Computed values

At the r2SCAN level, CaPtF6 (space group P-31c) shows an atomic volume of 14.5 Å^3/atom. As measured, CaPtF6 (R-3) has a volume of 14.64 Å³/atom (diffraction).
At the r²SCAN+rVV10 level, C13H14F3NO3 (space group P21) shows an atomic volume of 9.3 Å^3/atom.
According to r2SCAN, Cu₅Pa (space group F4̄3m, cubic) has an atomic volume of 14.2 Å^3/atom.
According to r2SCAN, AlCuHf₂ (space group Amm2, orthorhombic) has an atomic volume of 18.0 Å^3/atom.
According to r²SCAN+rVV10, Sb₃AsTe₆ (space group P2₁/m, monoclinic) has an atomic volume of 33.6 Å^3/atom.
At the r2SCAN level, Ti7NiC5 (space group Cmcm) shows an atomic volume of 11.3 Å^3/atom.
According to r2SCAN, Ni2Ta9Se6 (space group P-62m) has an atomic volume of 19.0 Å^3/atom.
At the r2SCAN level, Ti11Co4Pt9 (space group P2/m) shows an atomic volume of 14.5 Å^3/atom.